First-principles data

In experiments on SiO2 (P212121), the volume is 15.57 Å³/atom (diffraction). At the PET-OMat-S (machine-learned potential) level, SiO2 in P212121 shows a volume of 15.3 Å³ per atom.
At the PBE+D3(BJ) level, SnGeSSe3 in P3m1, trigonal (remark: doubtful: the gap is so narrow that the bands may be crossed or inverted) shows a theoretical smallest direct gap of 0.482 eV.